[DFT-r2SCAN] In5Ga2AsSb6 (No. 160): volume = 32.4 Å³/atom
[HISS] Mn2P (No. 194): volume = 10.8 Å³/atom; vs lab value: Mn2P (P-62m): volume = 12.26 Å³/atom (diffraction)
[CAM-B3LYP] PbHg5S2Te4 (No. 156): volume = 33.9 Å³/atom
[DFT-r2SCAN] KAlSe2 (No. 122): volume = 28.7 Å³/atom